DFT results

1. Hf3SiO8 (No. 65): GGA-PBEsol (remark: without LO-TO splitting) highest Γ-point phonon frequency 830 cm⁻¹
2. ordered Sn0.5Ge0.5 (No. 12), (001)-plane biaxial strain: +2.25%, cell clamped out of plane: PET-OMAD-S (machine-learned potential) (remark: without LO-TO splitting) highest Γ-point phonon frequency 149 cm⁻¹
3. Sn2InNbO6 (Amm2): SevenNet-0 (machine-learned potential) (remark: without LO-TO splitting) highest Γ-point phonon frequency 713 cm⁻¹
4. NiAl (No. 166), (0001) plane strained biaxially by +1.6%: EAM (force field) (remark: without LO-TO splitting) highest Γ-point phonon frequency 368 cm⁻¹
5. AlB3N3As (No. 156): GFN1-xTB (tight binding) (remark: without LO-TO splitting) highest Γ-point phonon frequency 985 cm⁻¹
6. BaCu2O2 (No. 141): GGA-PBE (remark: without LO-TO splitting) highest Γ-point phonon frequency 582 cm⁻¹
7. LaYRu6Sn4 (No. 191): PET-OMat-S (machine-learned potential) (remark: without LO-TO splitting) highest Γ-point phonon frequency 267 cm⁻¹
8. rock salt InSb, (001)-plane biaxial strain: +1.5%, cell clamped out of plane: r²SCAN (remark: without LO-TO splitting) highest Γ-point phonon frequency 105 cm⁻¹ [expt.: unstrained InSb (F-43m): highest zone-centre phonon 179.5 cm⁻¹ (300 K, THz-TDS and far-FTIR reflectivity)]
9. Ti3CN2 (No. 164): MACE-MPA-0 (machine-learned potential) (remark: without LO-TO splitting) highest Γ-point phonon frequency 656 cm⁻¹
10. Ti6AlN7 (No. 12): SevenNet-0 (machine-learned potential) (remark: without LO-TO splitting) highest Γ-point phonon frequency 545 cm⁻¹
11. ZrTe2 (P-3m1), -0.75% biaxial strain in the (0001) plane: PBE+D3(BJ) (remark: without LO-TO splitting) highest Γ-point phonon frequency 227 cm⁻¹
12. ordered AgCl0.5Br0.5 (No. 129): PBE+D3 (remark: without LO-TO splitting) highest Γ-point phonon frequency 189 cm⁻¹